Calculated properties

r2SCAN meta-GGA run on BaGeN2 (Cmce) finished: formation enthalpy = -0.69 eV atom⁻¹
r2SCAN+rVV10 run on Ba2Sr2O(O2)3 (P4/m) finished: formation enthalpy = -2.23 eV atom⁻¹
r2SCAN meta-GGA run on Mo19Si5B16 (P-4m2) finished: formation enthalpy = -0.51 eV atom⁻¹
r2SCAN meta-GGA run on hafnium mercury nitride (Hf2Hg2N) (P-3m1) finished: formation enthalpy = -0.85 eV atom⁻¹
r2SCAN+rVV10 run on Li3AgZn2In2Al2S10 (P1) finished: formation enthalpy = -1.08 eV atom⁻¹
r2SCAN meta-GGA run on rubidium barium tungsten oxide (Rb2BaW2O8) (R-3m) finished: formation enthalpy = -2.60 eV atom⁻¹
r2SCAN+rVV10 run on tantalum nickel sulfide (Ta2NiS6) (Cmc2_1) finished: formation enthalpy = -0.98 eV atom⁻¹
r2SCAN+rVV10 run on yttrium bismuth sulfide (Y4Bi3S) (R-3m) finished: formation enthalpy = -1.38 eV atom⁻¹
r2SCAN meta-GGA run on ZrPtGe (F-43m) finished: formation enthalpy = -1.12 eV atom⁻¹
r2SCAN meta-GGA run on Y3Al5O12 garnet finished: formation enthalpy = -3.58 eV atom⁻¹ [experiment: formation enthalpy = -7177 kJ/mol (298 K, calorimetry)]
r2SCAN+rVV10 run on Cu3Al5As2Se6 (I213) finished: formation enthalpy = -0.71 eV atom⁻¹
r2SCAN meta-GGA run on Cu8NiIn7Te16 (P-4) finished: formation enthalpy = -0.33 eV atom⁻¹
r2SCAN meta-GGA run on Ni4Si3As (Pm) finished: formation enthalpy = -0.39 eV atom⁻¹
r2SCAN+rVV10 run on cesium lead indium bromide (Cs6Pb5InBr18) (P-1) finished: formation enthalpy = -1.46 eV atom⁻¹
GGA-PBEsol run on bismuth palladium rhodium telluride (BiPd2RhTe2) (Pnma) finished: formation enthalpy = -0.33 eV atom⁻¹
r2SCAN+D4 run on V2AsTe3I (P3m1) finished: formation enthalpy = -0.43 eV atom⁻¹
r2SCAN+U run on Ni7Ga2O10 (P1) finished: formation enthalpy = -1.45 eV atom⁻¹
r2SCAN meta-GGA run on nickel gallium germanide (Ni2GaGe3) (Pn-3m) finished: formation enthalpy = -0.19 eV atom⁻¹
r2SCAN meta-GGA run on Ga2Ti2O7 (C2/c) finished: formation enthalpy = -2.69 eV atom⁻¹
r2SCAN meta-GGA run on titanium oxide (TiO2) (C2/m) finished: formation enthalpy = -3.30 eV atom⁻¹ [experiment: TiO2 (phase not stated): formation enthalpy = -3.264 eV/atom (298 K)]
r2SCAN meta-GGA run on vanadium telluride (V7Te) (Pm-3) finished: formation enthalpy = -0.10 eV atom⁻¹
r2SCAN meta-GGA run on Hf2Si3As (Amm2) finished: formation enthalpy = -0.49 eV atom⁻¹
r2SCAN meta-GGA run on silver aluminum sulfide (Ag5AlS4) (I-4) finished: formation enthalpy = -0.45 eV atom⁻¹
r2SCAN meta-GGA run on HfZrO4 (Pc) finished: formation enthalpy = -3.75 eV atom⁻¹
r2SCAN meta-GGA run on yttrium niobium oxide (Y2Nb2O7) (I4_1md) finished: formation enthalpy = -3.31 eV atom⁻¹
HSE06 hybrid DFT run on strontium calcium tungsten oxide (SrCa5W2O12) (R3) finished: formation enthalpy = -2.82 eV atom⁻¹
r2SCAN+rVV10 run on potassium neodymium telluride (K2Nd18Te21) (P-3) finished: formation enthalpy = -1.69 eV atom⁻¹
r2SCAN+rVV10 run on cesium magnesium hydride (Cs4Mg3H10) (I4/mmm) finished: formation enthalpy = -0.34 eV atom⁻¹
r2SCAN+U run on calcium manganese iron oxide (CaMnFeO4) (Pnma) finished: formation enthalpy = -2.28 eV atom⁻¹
r2SCAN meta-GGA run on SrSc7As4S4 (Pmmm) finished: formation enthalpy = -1.89 eV atom⁻¹
r2SCAN+rVV10 run on zinc beryllium selenide (ZnBe3Se4) (Pm) finished: formation enthalpy = -0.89 eV atom⁻¹
r2SCAN meta-GGA run on NaNbN2 (C2/c) finished: formation enthalpy = -1.00 eV atom⁻¹